- tetragonal Pd₂YSi₂ in I4/mmm: DFT-HSE06 calculated VBM–CBM gap 0.0 eV; vs measured: band gap 0 eV (a metal, no gap)
- tetragonal AuTaHf₂ in P4/mmm, (110) surface plane, 7.1 Å film: DFT-HSE06 calculated VBM–CBM gap 0.0 eV
- monoclinic Ag₂SO₃ (silver sulfite) in P2₁/c: DFT-r2SCAN calculated VBM–CBM gap 2.5 eV; vs measured: optical gap 3.31 eV (powder, UV-vis diffuse reflectance)
- monoclinic ordered MoS₁.₄Se₀.₂Te₀.₄ in Cm: HSE06+D3(BJ) calculated VBM–CBM gap 1.3 eV
- orthorhombic NbO₂I in Pnma, sheet, 1 layer: rev-vdW-DF2 calculated VBM–CBM gap 0.8 eV
- tetragonal Al₃Mo₅ in I4/mcm, (001) surface plane, 8.8 Å film: DFT-HSE06 calculated VBM–CBM gap 0.0 eV
- orthorhombic CrAsTe in Pca2₁, (100) surface plane, 12.6 Å film: DFT-HSE06 calculated VBM–CBM gap 0.6 eV
- Y3NiSn5 in P-62m, (10-10) surface, 19.9 Å film: r²SCAN+rVV10 calculated VBM–CBM gap 0.0 eV